Computed values

With PBE+D3(BJ), we obtain for trigonal ordered MoS₀.₅SeTe₀.₅ [P3m1] (P3m1 ordered phase, 4% dissimilar pairs) an energy of formation of -0.64 eV per atom. With DFT-LDA, we obtain for orthorhombic ordered TiNCl₀.₅Br₀.₅ [Pmm2] (biaxially strained by +1.5% in the (001) plane, cell otherwise fixed) an energy relative to the unstrained cell of 6.447 meV/atom and a mean in-plane stress, positive in tension of 3.977 GPa. Calculations on hexagonal Mn₃Fe₃Ge₂ [P6̄m2] (uniaxial strain ∥ [0001]: -1.5%) with DFT (PBEsol) yield a mean transverse strain of 0.476 %. Calculations on monoclinic ScNb₃ [P2/m] (uniaxial strain ∥ [100]: -1%) with DFT (PBE) yield a density of states within about 0.2 eV of the Fermi level of 1.317 states/eV per atom and a uniaxial stress, positive in tension of -0.749 GPa. Calculations on rhombohedral Ga₇PAs₅Sb [R3m] with GFN1-xTB (tight binding) yield a volume of 24.5 Å³ per atom. Calculations on tetragonal Ca₂CuO₂Cl₂ [I4/mmm] (biaxial ε∥ = -2.4%, (001) plane) with PBE+D4 yield a calculated band gap of 0.00 eV. Measurements on unstrained Ca2CuO2Cl2 (I4/mmm) find a band gap of 2.0 eV (single crystal, 77 K, scanning tunnelling spectroscopy). With DFT (PBEsol), we obtain for wurtzite ZnSe (biaxial ε∥ = -0.75%, (0001) plane) a calculated smallest direct gap of 1.278 eV. In the lab, unstrained ZnSe (wurtzite, P63mc) shows a band gap of 2.8 eV. With MACE-MPA-0 (machine-learned potential), we obtain for rhombohedral HfWC₂ [R3̄m] (remark: without LO-TO splitting) a top optical phonon of 651 cm⁻¹. With DFT (PBEsol), we obtain for InScZnO4 [R3m] (+1.5% uniaxial strain along [1-100]) a volume of 12.6 Å³ per atom. With DFT (PBE), we obtain for orthorhombic ordered PtGe₀.₅Si₀.₅ [Pmn2₁] (biaxial ε∥ = +1.5%, (001) plane) a density of states within about 0.2 eV of the Fermi level of 0.255 states/eV per atom, an energy relative to the unstrained cell of 4.808 meV/atom and a mean in-plane stress, positive in tension of 3.112 GPa. With DFT (PBEsol), we obtain for alpha-MoSi₂ [I4/mmm] (at 8 GPa) a lattice constant a of 3.150 Å, a lattice constant c of 7.743 Å, a density of 6.574 g/cm³, a mean distance to the nearest neighbour of 2.565 Å, a shortest distance from Mo to its first shell of neighbours of 2.570 Å and a longest distance from Mo to its first shell of neighbours of 2.590 Å. Experimentally, MoSi2 (C11b, I4/mmm) at ambient pressure has a = 3.2, c = 7.86 Å. Experimentally, MoSi2 (tetragonal, I4/mmm) at ambient pressure has a density of 6.24 g/cm³ (theoretical density). With PBE+D3(BJ), we obtain for trigonal HfSnSSe₃ [P3m1] an energy of formation of -0.93 eV per atom. With GFN1-xTB (tight binding), we obtain for tetragonal ordered In₀.₅Al₀.₅P [P4̄m2] (biaxial ε∥ = -0.8%, (001) plane) a lowest optical phonon at the zone centre (negative if imaginary) of 65.10 cm⁻¹. Calculations on trigonal GaB₅P₃As₃ [P3m1] (uniaxial strain ∥ [0001]: +1%) with DFT (PBEsol) yield a volume of 13.8 Å³ per atom. Calculations on Cs2AgYI6 [P4/mmm] with DFT (r2SCAN) yield an energy of formation of -1.55 eV per atom. With MACE-MPA-0 (machine-learned potential), we obtain for trigonal Al₃P₂Sb [P3m1] a volume of 23.2 Å³ per atom. With DFT (r2SCAN), we obtain for trigonal MoSi₄C₅ [P3m1] (uniaxial strain ∥ [0001]: +3%) a density of states within about 0.2 eV of the Fermi level of 0.181 states/eV per atom. With rSCAN, we obtain for CuBiS2 [P3m1] a density of states within about 0.2 eV of the Fermi level of 0.535 states/eV per atom and a mean Fermi velocity of 3.875 10⁵ m/s. With DFT (PBE), we obtain for KLiTaNbO6 [C2] (on the lattice of LiAgTaNbO6) (remark: doubtful) a mean electron mass of 3.76 electron masses. With DFT-LDA, we obtain for tetragonal Pd₂Au₃ [P4/mmm] an energy of formation of -0.05 eV per atom. With DFT (PBEsol), we obtain for rhombohedral Y₂Sc₂GaN₅ [R3m] a volume of 12.1 Å³ per atom. With LAK, we obtain for CuCrS2 [R3m] (+2% biaxial strain in the (0001) plane) a largest spin moment on one atom of 3.066 μB. Experiment gives unstrained CuCrS2 (R3m) an ordered moment of 2.37 μB (for Cr, by neutron diffraction). With GW (G0W0 from PBEsol), we obtain for trigonal ordered Ga₀.₂₅Al₀.₇₅N [P3m1] a calculated smallest direct gap of 4.837 eV. Measurements on Ga0.25Al0.75N (alloy, wurtzite, P63mc) find a band gap of 5.25 eV (film, 300 K, deep-UV photoluminescence). Calculations on monoclinic ordered Ga₀.₇₅Al₀.₂₅P₀.₅As₀.₅ [Pm] (biaxial ε∥ = -1.6%, (001) plane) with PBE+D3 yield a calculated smallest direct gap of 1.182 eV. With hybrid DFT (HSE06), we obtain for orthorhombic Cs₂PbSnICl₅ [Pmmm] a calculated smallest direct gap of 1.946 eV. With EAM (force field), we obtain for orthorhombic Fe₂CoPt [Pmm2] (biaxial ε∥ = -0.8%, (001) plane) (remark: doubtful: it relaxed to a cell whose proportions differ from the given one's by over 8%) an energy relative to the unstrained cell of 0.884 meV/atom and a mean in-plane stress, positive in tension of -1.500 GPa. With B3PW91, we obtain for hexagonal ordered Si₀.₂₅Ge₀.₇₅ [P6̄m2] (uniaxial strain ∥ [11̄00]: -1%) a calculated band gap of 1.07 eV. With SevenNet-0 (machine-learned potential), we obtain for tetragonal TiSnSi₂O₈ [P4̄m2] an energy of formation of -2.50 eV per atom. With DFT (PBEsol), we obtain for NiAs-type MoN [P6₃/mmc] (biaxial ε∥ = +0.5%, (0001) plane) a volume of 9.9 Å³ per atom. In the lab, unstrained MoN (P63mc) shows a volume of 10.01 Å³/atom (diffraction). Calculations on trigonal ordered MoS₁.₅Se₀.₅ [P3m1] (uniaxial strain ∥ [112̄0]: +1.2%) with PBE+D3(BJ) yield a lattice constant a of 3.182 Å, a lattice constant c of 12.21 Å, a density of 5.651 g/cm³, a mean distance to the nearest neighbour of 2.418 Å, a shortest distance from S to its first shell of neighbours of 2.394 Å and a longest distance from S to its first shell of neighbours of 2.413 Å. With DFT (PBEsol), we obtain for γ′-Ni₄N a volume of 9.9 Å³ per atom. Calculations on SnMgO2 [P4mm] with DFT-LDA yield a mean electron mass of 0.46 electron masses.